With vdW-DF-cx, we obtain for orthorhombic Nb2PtLi3 (space group Pmm2, No. 25) (lattice parameters set to Nb2PtPd3 values) a density of electronic states g(E) within roughly 0.2 eV on either side of the Fermi level of 0.674 states/eV per atom.
Calculations on trigonal ordered SrCd0.5Zn0.5OS (space group P3m1, No. 156) with TASK yield a hole effective mass mh* harmonically averaged over directions of 0.727 m₀.
Calculations on hexagonal Zr6CrSb2 (space group P-62m, No. 189) with PBEsol yield an atomic volume of 21 A^3/atom.
With PET-OMAD-S (machine-learned potential), we obtain for monoclinic ordered Mg0.75Hg0.25S0.25Se0.75 (space group Pm, No. 6) a lowest zone-centre optic mode frequency (negative when imaginary) of 20.03 cm-1.
Calculations on hexagonal CaCuAs (space group P6_3/mmc, No. 194) with SCAN (remark: doubtful: the gap is so narrow that the bands may be crossed or inverted) yield a calculated energy gap of 0.1 eV.
With r²SCAN, we obtain for Mg2HgS2Te (space group Cmc21) a hole effective mass mh* harmonically averaged over directions of 0.502 m₀.
With r²SCAN, we obtain for monoclinic CuAg5Sn2 (space group Pm, No. 6) an E_f of 0.1 eV atom⁻¹.
Calculations on Mg6MnO8 (space group Fm-3m) with PBEsol+SOC yield a largest atomic spin magnetic moment of 2.746 μB and a maximum absolute m_orb over all atomic sites of 0.017 μB.
With LDA, we obtain for monoclinic ordered GaP0.6As0.4 (space group C2, No. 5) (ε_biax = -3% in the (010) plane, all other strains zero) an electron band mass of 0.30 m₀.
Calculations on orthorhombic Ta2Ag (space group Fmmm, No. 69) with PBEsol yield an atomic volume of 17 A^3/atom.
With r²SCAN, we obtain for rhombohedral In4AlN4As (space group R3m, No. 160) (-2.4% uniaxial strain parallel to [0001]) an average Poisson strain of 0.652 %.
With HSE06, we obtain for double perovskite Ba2MgUO6 (+2% biaxial strain parallel to (111)) a calculated minimum direct energy gap of 3.910 eV.
With optB88-vdW, we obtain for monoclinic C10H8I2N2Pt (space group C2/c, No. 15) (pressure: 4 GPa) a calculated minimum direct energy gap of 1.372 eV.
With r²SCAN, we obtain for hexagonal MoRuAl (space group P-6m2, No. 187) an E_f of -0.2 eV atom⁻¹.
Calculations on monoclinic Co3PtCu4 (space group P2/m, No. 10) (-1.6% biaxial strain parallel to (001)) with PBEsol yield a density of electronic states g(E) within roughly 0.2 eV on either side of the Fermi level of 0.967 states/eV per atom, a spin polarization near EF of -62.85 %, a largest atomic spin magnetic moment of 1.706 μB, a strain-induced change in total energy of 3.954 meV atom⁻¹ and a mean in-plane stress (negative in compression) of -3.401 GPa.
With r²SCAN, we obtain for tetragonal Pb2SnZnS4 (space group P4/mmm, No. 123) an E_f of -0.5 eV atom⁻¹.
With r²SCAN, we obtain for ZrCoAs (space group P4/nmm) (on the lattice of ZrIrAs) a mean NN distance of 2.692 angstrom and a mean distance between the cobalt site and the 8 closest atoms of 2.703 angstrom.
With r2SCAN+D3(BJ), we obtain for tetragonal CO2 (space group P4_2/mnm, No. 136) (pressure: 0.5 GPa) a lowest zone-centre optic mode frequency (negative when imaginary) of 111.2 cm-1.
With PBEsol, we obtain for NbMoGa6 (space group P4/mmm) a polycrystalline transverse sound velocity of 2.884 km/s and an elastic-constant Debye temperature TD of 387.4 K.
With r2SCAN+D3(BJ), we obtain for monoclinic C14H4S12 (space group P2_1, No. 4) (-2.4% uniaxial strain parallel to [100]) an atomic volume of 16 A^3/atom. Experiment gives unstrained C14H4S12 (P21) a volume of 16.21 Å³/atom (210 K, diffraction).
Calculations on orthorhombic Co6PtNi5 (space group Immm, No. 71) with r²SCAN yield an atomic volume of 11 A^3/atom.
Calculations on monoclinic Rb3NbCO8 (space group Cm, No. 8) with mTASK (remark: doubtful) yield an electron band mass of 7.57 m₀.
Calculations on CaAl2S4 (space group I422) with PBEsol yield an electron band mass of 0.48 m₀.
Calculations on monoclinic TaHfC2 (space group C2/m, No. 12) (lattice parameters set to TaNbC2 values) with LAK yield a density of electronic states g(E) within roughly 0.4 eV on either side of the Fermi level of 0.235 states/eV per atom.